Computed values

Calculations on H2Si3O5 (Ama2) with HSE06 yield a calculated band gap of 8.21 eV. With r²SCAN+rVV10, we obtain for cesium gold sulfide (CsAuS3) (P2_1/m, No. 11) a cell volume per atom of 28.4 A^3/atom. Calculations on KMnHO (I212121) with r²SCAN+rVV10 yield a density ρ of 3.03 g/cm3, a ΔE vs. competing phases of 28 meV/atom and a cohesive energy of 3.48 eV per atom. Calculations on the U-Ni-Ga compound UNiGa2 (Cmcm, No. 63) with r²SCAN yield a ΔE vs. competing phases of 25 meV/atom. With PBE, we obtain for cesium bismuth telluride (Cs5BiTe) (Pm, No. 6) a cell volume per atom of 74.4 A^3/atom. Experimentally, BaHgSe2 (Pmc21) has a volume of 30.76 Å³/atom (153 K, diffraction). With r²SCAN+rVV10, we obtain for barium mercury selenide (BaHgSe2) (Pnnm, No. 58) a cell volume per atom of 35.4 A^3/atom. Calculations on Li2C8(CO3) (P-6, No. 174) with HSE06 yield a calculated band gap of 0.00 eV. Calculations on SrGeF4 (Cmcm, No. 63) with r²SCAN yield a formation energy per atom of -3.15 eV per atom. With r²SCAN+D4, we obtain for (SOCl2)2(Cl2) (C2/m, No. 12) a formation energy per atom of -0.57 eV per atom. Calculations on the La-Au-Al compound LaAu2Al2 (P4/nmm, No. 129) with r²SCAN yield a formation energy per atom of -0.83 eV per atom. With HSE06, we obtain for lithium bismuth selenide (LiBiSe2) (P-3m1, No. 164) a calculated smallest direct band-gap energy E_g,dir of 1.65 eV. With r²SCAN, we obtain for potassium gadolinium copper arsenide (KGdCu2As2) (P-3m1, No. 164) a formation energy per atom of -0.79 eV per atom. Calculations on iron cobalt silicide (Fe5Co8Si3) (Pm-3m, No. 221) with r²SCAN yield a maximum atomic magnetic moment μ_max of 3.19 μ_B, a net magnetization of 1.81 T, an abs((N_↑ − N_↓)/(N_↑ + N_↓)) at E_F of 22 % and an energy by which FM order is favored over the best competing order of 107 meV per magnetic atom. Calculations on the La-In-Ga compound LaInGa (P6_3/mmc, No. 194) with r²SCAN yield a density ρ of 6.67 g/cm3, a ΔE vs. competing phases of 43 meV/atom, a cohesive energy of 3.76 eV per atom and a density of states at the Fermi energy of 0.45 per eV per atom. With r²SCAN, we obtain for Ac4Ni3O9 (I4mm) a maximum atomic magnetic moment μ_max of 1.49 μ_B, a net magnetization of 0.00 T and an energy by which FM order is favored over the best competing order of -98 meV per magnetic atom. With the Bethe-Salpeter equation (on r²SCAN's bands, from HSE06's gap), we obtain for ZnTaO3F (Amm2, No. 38) (gap: HSE06) a first bright exciton energy (based on the HSE06 gap) of 4.18 eV. Calculations on Ba2CuO2I2 (P2_1/m, No. 11) with r²SCAN+rVV10 yield a formation energy per atom of -1.96 eV per atom. Calculations on cesium potassium osmium oxide (Cs2KOsO6) (Fmm2, No. 42) with r²SCAN yield a density ρ of 5.25 g/cm3 and a cohesive energy of 4.18 eV per atom. Calculations on strontium magnesium molybdenum oxide (SrMg2Mo3O12) (R-3c, No. 167) with r²SCAN+U yield a magnetic moment per atom of 0.00 μB per atom. With PBEsol, we obtain for the Na-Pt-Pb compound Na2PtPb (P6_3/mmc, No. 194) a formation energy per atom of -0.19 eV per atom. With r²SCAN+rVV10, we obtain for Ni3UO6 (C2/m) a density ρ of 7.60 g/cm3, a ΔE vs. competing phases of 48 meV/atom and a cohesive energy of 5.78 eV per atom. Calculations on AgI (P3m1) with DD-r²SCANH with spin-orbit coupling yield an excess of the smallest direct bandgap over the fundamental bandgap at the DD-r2SCANH level of 0.00 eV. With r²SCAN, we obtain for strontium iron oxide (Sr5Fe6O18) (R3m, No. 160) (remark: the magnetic order is undecided) a maximum atomic magnetic moment μ_max of 3.54 μ_B, a net magnetization of 0.54 T and an energy by which FM order is favored over the best competing order of -18 meV per magnetic atom. Calculations on (S4Br2)(BBr3)2 (P1, No. 1) with r²SCAN+D4 yield a formation energy per atom of -0.30 eV per atom. Calculations on Cs6Fe2O5 (C2/m) with r²SCAN+rVV10 yield a formation energy per atom of -1.47 eV per atom. With r²SCAN, we obtain for manganese aluminum oxide (MnAlO3) (Pna2_1, No. 33) a cell volume per atom of 9.9 A^3/atom. Calculations on calcium iron oxide (Ca4FeO5) (C2/m, No. 12) with r²SCAN+U yield a formation energy per atom of -2.90 eV per atom. When ZnSnP2 (I-42d) is measured, the formation enthalpy is -86.6 kJ/mol. Calculations on ZnSnP2 (P-4m2) with r²SCAN+rVV10 yield a formation energy per atom of -0.26 eV per atom. With r²SCAN, we obtain for monosodium phosphoramidate (NaPO3NH3) (P6_3, No. 173) a magnetic moment per atom of 0.00 μB per atom. With r²SCAN+rVV10, we obtain for rubidium nickel platinum chloride (Rb2NiPtCl6) (Fm-3m, No. 225) a cell volume per atom of 23.2 A^3/atom. With r²SCAN, we obtain for ordered LiSr0.5Ca0.5F3 (P2_1/m, No. 11) a magnetic moment per atom of 0.00 μB per atom. With r²SCAN+rVV10, we obtain for silver bismuth selenide (AgBiSe2) (P-3m1, No. 164) a bulk elastic modulus of 65 GPa.